Calculated properties

Task: estimate the DFT-PBEsol result for eta-Ti3N2.
Answer: volume 10.9 Å³/atom

Q: What does DFT-PBEsol give for L12 Fe3Pt?
A: The volume is 12.3 Å³/atom.
Experimentally, it has a volume of 14.49 Å³/atom (diffraction).

Task: estimate the DFT-PBEsol result for ordered Sr0.5Ca0.5AgAs (P-3m1).
Answer: volume 22.8 Å³/atom

Task: estimate the r2SCAN+rVV10 result for GaB2N3 (Amm2).
Answer: volume 10.1 Å³/atom

Q: What does DFT-PBEsol give for La4SiP2Se (P-1)?
A: The volume is 27.5 Å³/atom.

Task: estimate the MS-B86bl result for PdPt5B4 (C2).
Answer: volume 12.1 Å³/atom

Q: What does DFT-PBEsol give for KGeTe3 (P-1)?
A: The volume is 34.6 Å³/atom.

Task: estimate the DFT-PBEsol result for In2Se (P2_1/m).
Answer: volume 25.9 Å³/atom

Task: estimate the PET-OMAD-S (machine-learned potential) result for L12 AuCu3 (Pm-3m).
Answer: volume 12.8 Å³/atom
Experiment gives it a volume of 13.08 Å³/atom (diffraction).

Q: What does SCAN give for Li2TeO4 (P4_122)?
A: The volume is 10.8 Å³/atom.
In experiments on it, the volume is 10.82 Å³/atom (diffraction).

Task: estimate the PET-OMat-S+D3(BJ) (machine-learned potential) result for BaScCuSe3 (P21/m).
Answer: volume 24.3 Å³/atom

Task: estimate the DFT-r2SCAN result for CaPtGe (P2_1/c).
Answer: volume 20.7 Å³/atom
In experiments on CaPtGe (Pnma), the volume is 19.59 Å³/atom (diffraction).

Q: What does optB86b-vdW give for MnP-type ZrTe (Pnma)?
A: The volume is 24.3 Å³/atom.
Experiment gives ZrTe (Pnma) a volume of 24.20 Å³/atom (293 K, diffraction).

Q: What does DFT-PBEsol give for ScHfTi2Sb2 (I4mm)?
A: The volume is 19.9 Å³/atom.

Task: estimate the PET-OMAD-S (machine-learned potential) result for ordered Mg0.25Cd0.25Zn0.5S (I-42m).
Answer: volume 21.3 Å³/atom

Task: estimate the DFT-PBEsol result for Ag3Zn6Ga2BO12 (I222).
Answer: volume 11.8 Å³/atom

Q: What does DFT-r2SCAN give for Pt2CoPdNi12 (Fmm2)?
A: The volume is 11.6 Å³/atom.

Task: estimate the PET-MAD-S 1.6 (machine-learned potential) result for IrF3 (R-3c).
Answer: volume 12.1 Å³/atom
When IrF3 (R-3c) is measured, the volume is 12.13 Å³/atom (diffraction).

Task: estimate the MACE-MPA-0 (machine-learned potential) result for ZrSe (P4/nmm).
Answer: volume 21.6 Å³/atom

Q: What does DFT-r2SCAN give for In5NAs3Sb (Cm)?
A: The volume is 26.5 Å³/atom.

Task: estimate the DFT-PBEsol result for MnRh6Cd5 (Cmmm).
Answer: volume 15.6 Å³/atom

Q: What does DFT-HSE06 give for K2TiBrCl5 (I4mm)?
A: The volume is 28.2 Å³/atom.

Q: What does DFT-PBEsol give for Hf2TiN2O3 (Amm2)?
A: The volume is 13.1 Å³/atom.

Task: estimate the DFT-HSE06 result for Ca7MgC16 (Fmmm).
Answer: volume 16.8 Å³/atom

Task: estimate the SevenNet-0 (machine-learned potential) result for Ba2Hf3O8 (C2/m).
Answer: volume 16.7 Å³/atom

Task: estimate the DFT-PBEsol result for Ta2Au (P4/nmm).
Answer: volume 17.3 Å³/atom

Q: What does PET-OMat-S (machine-learned potential) give for Eu5Pd2 (C2/c)?
A: The volume is 32.5 Å³/atom.

Task: estimate the DFT-PBEsol result for Sc3Rh4Cu (R-3m).
Answer: volume 15.1 Å³/atom

Q: What does DFT-r2SCAN give for Ta2PdAl3 (P6_3/mmc)?
A: The volume is 15.4 Å³/atom.

Task: estimate the r2SCAN+rVV10 result for Ge2SnCl4F4 (C2/m).
Answer: volume 20.6 Å³/atom

Task: estimate the r2SCAN+SOC result for MgWRh2 (P4/mmm).
Answer: volume 14.8 Å³/atom

Q: What does DFT-PBEsol give for FeRu3Ga4 (P4/mmm)?
A: The volume is 13.0 Å³/atom.